{"compound": "BaSbO3", "space_group": "R-3", "method": "DFT (PBEsol)", "calculated band gap [eV]": 0.58, "observed": "BaSbO3 (breathing-distorted cubic perovskite, Fm-3m): smallest direct gap = 2.54 eV (powder, 300 K, diffuse reflectance spectroscopy)"}
{"compound": "Sn3CdSe4", "space_group": "No. 166", "method": "r2SCAN meta-GGA", "calculated band gap [eV]": 0.00}
{"compound": "CoNiCu3Al5", "space_group": "P4mm", "method": "DFT (PBEsol)", "calculated band gap [eV]": 0.00}
{"compound": "BeO", "space_group": "P42/mnm", "method": "B3PW91", "calculated band gap [eV]": 9.49, "observed": "BeO (P63mc): band gap = 10.4 eV"}
{"compound": "BiIn2Te(001)", "space_group": "No. 63", "system": "film 9.2 angstroms in thickness", "method": "HSE06 hybrid DFT", "calculated band gap [eV]": 0.00}
{"compound": "HgCu2SiS4", "space_group": "No. 121", "method": "HSEsol+SOC", "calculated band gap [eV]": 1.56}
{"compound": "Mg5SrSe2S4", "space_group": "No. 5", "method": "HSE06 hybrid DFT", "calculated band gap [eV]": 3.57}
{"compound": "WNiP2(10-10)", "space_group": "No. 194", "system": "film 8.6 angstroms in thickness", "method": "HSEsol", "calculated band gap [eV]": 0.00}
{"compound": "CuHf6As2(10-10)", "space_group": "No. 189", "system": "film 19.0 angstroms in thickness", "method": "HSE06 hybrid DFT", "calculated band gap [eV]": 0.00}
{"compound": "ZnHgBe2S4", "space_group": "No. 8", "method": "HSEsol", "calculated band gap [eV]": 2.74}
{"compound": "Ga3Ti2", "space_group": "No. 83", "method": "HSE06 hybrid DFT", "calculated band gap [eV]": 0.00}
{"compound": "CoSeBr", "space_group": "C2/m", "method": "PBEsol+DMFT", "calculated band gap [eV]": 0.47}